We ran PBEsol+D3(BJ) on trigonal indium tin selenide (InSnSe3) [P-31m] and found that its volume is 25.7 Å³/atom.
We ran HISS on cubic intermetallic W3Rh [Fm-3m] and found that its theoretical band gap is 0.00 eV.
When rhombohedral intermetallic Cs4BeBi2 [R-3m] is calculated with r2SCAN (remark: doubtful), the static permittivity is 8.1.
We ran HSEsol on rhombohedral Al5P2As2Sb [R3m] and found that its theoretical band gap is 0.75 eV.
We ran PET-OMAD-S (machine-learned potential) on tetragonal lead cadmium tin telluride (Pb2CdSnTe4) [P4mm] (-0.8% (110) biaxial strain) and found that its energy relative to the unstrained cell is 1.544 meV/atom and its mean in-plane stress, positive in tension is -1.012 GPa.
When trigonal hafnium tin oxide (HfSn2O6) [P-31m] (ε_[0001] = +2.4%, uniaxial) is calculated with PET-MAD-S 1.6+D3(BJ) (machine-learned potential) (remark: without LO-TO splitting), the top optical phonon is 730 cm-1.
We ran SevenNet-0 (machine-learned potential) on Sr2IrNiO6 [I4/m] (remark: without LO-TO splitting) and found that its top optical phonon is 691 cm-1.
We ran PBEsol on MgHg2Zn3Te6 [P3m1] (-3.6% uniaxial strain along [0001], other dimensions held) and found that its lowest optical phonon at the zone centre (negative if imaginary) is 13.82 cm⁻¹.
We ran HSE06 on orthorhombic strontium magnesium bismuth antimonide (Sr2Mg4Bi3Sb) [Amm2] and found that its energy of formation is -0.68 eV/atom.
When rhombohedral intermetallic Sr2Au3Pb [R-3m] is calculated with PET-OMat-S (machine-learned potential), the energy of formation is -0.54 eV/atom.
When monoclinic Ba4Se3SI4 [C2] is calculated with PBEsol (remark: doubtful), the mean electronic relative permittivity is 4.844 and the long-wavelength refractive index (mean over directions) is 2.201.
We ran PBEsol on TiAg [P4/mmm] and found that its volume is 16.3 Å³/atom. As measured, it has a volume of 17.17 Å³/atom (diffraction).